Simulation summary

Calculations on an isolated sheet of SnS with PET-OMat-S (machine-learned potential) (remark: without LO-TO splitting) yield a highest zone-center phonon frequency of 293 cm⁻¹.

With GGA-PBE, we obtain for alpha-quartz GeO<sub>2</sub> ((10-10)-plane biaxial strain: -1%) a lattice constant c of 5.708 Å, a density of 4.081 g/cm³, a mean distance to the nearest neighbour of 1.764 Å, a shortest distance from Ge to its first shell of neighbours of 1.764 Å, a longest distance from Ge to its first shell of neighbours of 1.770 Å and a strain normal to the (10-10) plane of 0.785 %. In the lab, unstrained GeO2 (alpha-quartz type, P3221) shows a = 4.987, c = 5.652 Å (300 K, diffraction). In the lab, unstrained GeO2 (hexagonal, P3121) shows a density of 4.25 g/cm³ (298 K).

With PBE+D3(BJ), we obtain for ZrTe<sub>2</sub> in No. 164 ((0001)-plane biaxial strain: +1%) a lowest optical phonon at the zone centre (negative if imaginary) of 100.7 cm⁻¹.

Calculations on Ti<sub>2</sub>NbCo<sub>8</sub>Cu in No. 25 ((001)-plane biaxial strain: -1%) with r²SCAN yield a longest distance from Co to its first shell of neighbours of 2.761 Å and a strain normal to the (001) plane of 0.985 %.

With PBE0, we obtain for BaTiO<sub>3</sub> in No. 38 ((001)-plane biaxial strain: +2%) a theoretical smallest direct gap of 4.664 eV. In experiments on unstrained BaTiO3 (P4mm), the smallest direct gap is 3.05 eV (298 K, optical absorption).

Calculations on ordered Ga<sub>0.5</sub>Al<sub>0.5</sub>P<sub>0.5</sub>Sb<sub>0.5</sub> in No. 160 ((0001)-plane biaxial strain: -1%) with GGA-PBE yield an energy relative to the unstrained cell of 2.326 meV/atom and a mean in-plane stress, positive in tension of -1.443 GPa.

With GGA-PBE, we obtain for Ge<sub>2</sub>BiSbTeSe<sub>4</sub> in No. 8 ((100)-plane biaxial strain: -1.2%) a mean in-plane stress, positive in tension of -0.945 GPa.

With DFT-LDA, we obtain for SbVSe<sub>4</sub> in No. 187 (spin-unpolarized) a density of states within about 0.4 eV of the Fermi level of 0.696 states/eV per atom and an energy relative to the ferromagnetic start of 17.17 meV per V atom.

With DFT-LDA, we obtain for ZrTiCo2As2 in P-4m2 a formation energy of -0.93 eV per atom.

Calculations on LaPt in No. 63 with WC yield a density of states within about 0.2 eV of the Fermi level of 0.726 states/eV per atom and a mean Fermi velocity of 5.490 10⁵ m/s.

Calculations on ordered Hf<sub>0.5</sub>Zr<sub>0.5</sub>SnS<sub>4</sub> in No. 12 (+1% axial strain in the [010] direction) with r²SCAN yield a volume of 23.8 Å³ per atom.

With GW (G0W0@PBE), we obtain for 2H-SiC ((11-20)-plane biaxial strain: -1%) a theoretical smallest direct gap of 4.850 eV. Experimentally, unstrained SiC (cubic, F-43m) has a smallest direct gap of 6.0 eV (300 K).

With GGA-PBEsol, we obtain for ordered ZnS<sub>0.5</sub>Te<sub>0.5</sub> in No. 115 an elastic constant C33 of 84.39 GPa, an elastic constant C44 of 36.60 GPa, a Poisson's ratio (Hill average) of 0.304, a longitudinal speed of sound in a polycrystal of 4.384 km/s, a transverse speed of sound in a polycrystal of 2.328 km/s and an elastic Debye temperature of 271.2 K.

Calculations on Y3BiO4Se2 in Amm2 (+1% biaxial strain in the (010) plane, other dimensions held) with r²SCAN+rVV10 yield a theoretical smallest direct gap of 2.484 eV.

Calculations on D022 NbAl3 in I4/mmm with GGA-PBEsol yield a volume of 15.7 Å³ per atom.

With PET-OMat-S+D3(BJ) (machine-learned potential), we obtain for ordered In<sub>0.75</sub>Ga<sub>0.25</sub>Sb<sub>0.25</sub>As<sub>0.75</sub> in No. 25 ((001)-plane biaxial strain: +1%) a volume of 28.9 Å³ per atom.

With SevenNet-0 (machine-learned potential), we obtain for ordered CdSe<sub>0.5</sub>Te<sub>0.5</sub> in No. 160 a volume of 33.1 Å³ per atom.

With WC, we obtain for ZrFe<sub>4</sub>Al<sub>8</sub> in No. 139 (magnetic ordering: ferromagnetic) a density of states within about 0.4 eV of the Fermi level of 0.546 states/eV per atom, a spin polarisation near the Fermi level of -17.66 % and a largest spin moment on one atom of 1.281 μB.

With PET-OMat-S (machine-learned potential), we obtain for Cu<sub>3</sub>ZnSSe<sub>3</sub> in No. 6 a lowest optical phonon at the zone centre (negative if imaginary) of 49.87 cm⁻¹.

With PET-MAD-S 1.6 (machine-learned potential), we obtain for B3AlP2Sb2 in Amm2 a lowest optical phonon at the zone centre (negative if imaginary) of 73.79 cm⁻¹.

With GGA-PBEsol, we obtain for ordered KAgSe<sub>0.5</sub>Te<sub>0.5</sub> in No. 99 (uniaxial [001] strain of +2.4%, laterally clamped) (remark: without LO-TO splitting) a highest zone-center phonon frequency of 139 cm⁻¹.

Calculations on KLaZr2O6 in I-42m (+1.5% biaxial strain in the (100) plane) with GGA-PBE yield a hole mass (harmonic mean over directions) of 1.333 m_e.

Calculations on TiSiO<sub>4</sub> in No. 65 with HSEsol yield a theoretical band gap of 2.59 eV.

Calculations on Al<sub>2</sub>NP in No. 115 with GGA-PBEsol yield a volume of 14.7 Å³ per atom.

With GGA-PBEsol, we obtain for Y<sub>2</sub>Hf<sub>3</sub>C<sub>4</sub>P in No. 160 a volume of 14.5 Å³ per atom.

Calculations on WReTe<sub>4</sub> in No. 187 (at 1.5 GPa) with DFT-LDA yield a theoretical band gap of 0.00 eV.

Calculations on Nb<sub>2</sub>CN in No. 74 (uniaxial [100] strain of +1%, laterally clamped) with GGA-PBE (remark: doubtful) yield a density of states within about 0.4 eV of the Fermi level of 0.445 states/eV per atom.

Calculations on PbCl2-type ThS2 in Pnma with SevenNet-0 (machine-learned potential) (remark: without LO-TO splitting) yield a highest zone-center phonon frequency of 306 cm⁻¹.

With PET-OMAD-S (machine-learned potential), we obtain for SnGeSi in No. 156 (-3% axial strain in the [11-20] direction) a volume of 25.1 Å³ per atom.

Calculations on Ga<sub>6</sub>AsSb<sub>5</sub> in No. 8 with r²SCAN yield a shortest distance from As to its first shell of neighbours of 2.489 Å and a longest distance from As to its first shell of neighbours of 2.543 Å.

Calculations on FeNiCl4 in C2/m (-0.8% uniaxial strain along [010]) with rev-vdW-DF2 yield a largest spin moment on one atom of 3.540 μB, an energy relative to the unstrained cell of 0.388 meV/atom and a uniaxial stress, positive in tension of -0.576 GPa.

With DFT-LDA, we obtain for AgSbF<sub>2</sub>Br<sub>2</sub> in No. 99 ((001)-plane biaxial strain: +0.5%) (remark: doubtful: it relaxed to a cell whose proportions differ from the given one's by over 8%) a density of states within about 0.2 eV of the Fermi level of 0.094 states/eV per atom, an energy relative to the unstrained cell of 0.244 meV/atom and a mean in-plane stress, positive in tension of 0.360 GPa.